Calculated properties

According to MACE-MPA-0 (machine-learned potential), Mg1 O6 Pb1 Sn2 [P4/mmm] has a min. optical phonon freq. at Γ (imag. as negative) of -212.1 cm^-1. According to DFT (PBEsol), ordered Na0.5Li0.5NbO3 [R3] has a lattice parameter along the a axis of 5.335 Å, a cell parameter along the c axis of 13.80 Å, a crystal density of 4.565 g cm⁻³, a ⟨d_NN⟩ of 1.957 Å, a shortest Na–neighbor distance in the first coordination shell of 2.294 Å and a longest Na–neighbour distance in the first coordination sphere of 2.506 Å. According to PBEsol+D3, Br1 F3 [Cmc2_1] (+1% uniaxial strain along [001]) has an electron effective mass of 1.55 mₑ. At the r2SCAN+rVV10 level, SnSSe [P-3m1] (+1.5% biaxial strain in the (0001) plane, other dimensions held) shows an electron effective mass of 0.34 mₑ. According to rev-vdW-DF2, Bi1 Cl6 Cu1 K2 [Fm-3m] has an atomic volume of 28.1 A^3/atom. At the HSEsol level, Zn6SSe5 [P3m1] shows a calculated VBM–CBM gap of 2.45 eV. At the DFT (PBE) level, Fe2 Mn1 Ni7 Pt2 [Pmmm] shows a formation energy per atom of -0.16 eV per atom. At the AM05 level, vacancy-ordered double perovskite Cs2ZrI6 (+1.6% biaxial strain in the (001) plane, other dimensions held) shows a calculated VBM–CBM gap of 1.71 eV. According to DFT (PBEsol), Hg1 Li2 Si1 Te4 [I-42m] (remark: doubtful) has a m_h* (harmonic average over directions) of 0.298 mₑ. At the DFT (PBE) level, a freestanding sheet of H2 O2 Zn1 (+1% biaxial strain in its plane) shows a conduction band minimum below the vacuum level of 1.58 eV. At the PBE+U level, Fe1 Ga1 O6 Sb2 [R3] shows a maximum spin magnetic moment on a single atom of 4.140 Bohr magnetons. At the optB88-vdW level, AlPt3 [Pm-3m] (on the lattice of FePt3) (remark: without LO-TO splitting) shows a maximum zone-center phonon frequency (no LO-TO splitting) of 213 cm^-1. According to Tersoff (force field), alpha-quartz SiO2 [P3221] (+2.4% biaxial strain in the (0001) plane) has an atomic volume of 14.0 A^3/atom. As measured, unstrained SiO2 (P3121) has a volume of 12.56 Å³/atom (diffraction). At the PBE+U level, B2 Eu1 Ho1 Re1 [Pnma] shows a formation energy per atom of 0.09 eV per atom. According to MACE-MPA-0 (machine-learned potential), Cu1 O1 Tl1 [Pmmm] has an atomic volume of 20.5 A^3/atom. According to rSCAN, cubic LaCoO3 [Pm-3m] (remark: doubtful) has a net spin moment of 0.32 μB/atom. Experimentally, LaCoO3 (perovskite, pseudocubic) has a saturation moment per atom of 0.7 μB (10 K, per Co, at 25 kOe in plane; epitaxial film, tensile-strained on SrTiO3/Si(100), SQUID magnetometry).